Simulation summary

As measured, YNbO4 (monoclinic fergusonite, C2/c) has a band gap of 4.55 eV (powder, UV-vis diffuse reflectance). We ran GW (G0W0@PBE) on tetragonal YNbO4 [P-4m2] and found that its theoretical smallest direct gap is 3.119 eV.

When orthorhombic Zn3MoN4 [Pmc2_1] is calculated with r2SCAN, the density is 5.790 g/cm³, the mean distance to the nearest neighbour is 1.880 Å, the lattice constant a is 6.599 Å, the lattice constant b is 5.647 Å and the lattice constant c is 5.358 Å.

When unstrained YCo5 (P6/mmm) is measured, the volume is 14.06 Å³/atom (diffraction). When CaCu5-type YCo5 ((10-10) plane strained biaxially by -0.5%) is calculated with MACE-MPA-0 (machine-learned potential), the volume is 13.8 Å³/atom.

As measured, LaCoO3 (Pm-3m) at ambient pressure has a volume of 11.15 Å³/atom (diffraction). We ran MACE-MPA-0 (machine-learned potential) on cubic perovskite LaCoO3 (at a pressure of 10 GPa) and found that its volume is 11.0 Å³/atom.

We ran PBE on orthorhombic Ni3SSe2 [Cmcm] and found that its density is 5.807 g/cm³, its mean distance to the nearest neighbour is 2.232 Å, its lattice constant a is 3.733 Å, its lattice constant b is 6.563 Å, its lattice constant c is 17.09 Å and its mean distance from the Ni site to its first shell of neighbours is 2.267 Å.

When tetragonal Mo5Ge3 [I4/mcm] ((001) plane strained biaxially by +0.8%) is calculated with PET-MAD-S 1.6 (machine-learned potential), the energy relative to the unstrained cell is 2.431 meV/atom and the mean in-plane stress, positive in tension is 3.232 GPa.

When monoclinic Cu2NiSn [Pm] ([001], [010] shear strain component = +4.5%) is calculated with rSCAN, the density of states within about 0.2 eV of the Fermi level is 0.431 states/eV per atom, the energy relative to the unstrained cell is 4.186 meV/atom and the shear stress is 2.204 GPa.

We ran r2SCAN+D3(BJ)-ATM+SOC on orthorhombic NbBi2O6 [Pbca] (at a pressure of 20 GPa) and found that its density of states within about 0.4 eV of the Fermi level is 0.331 states/eV per atom.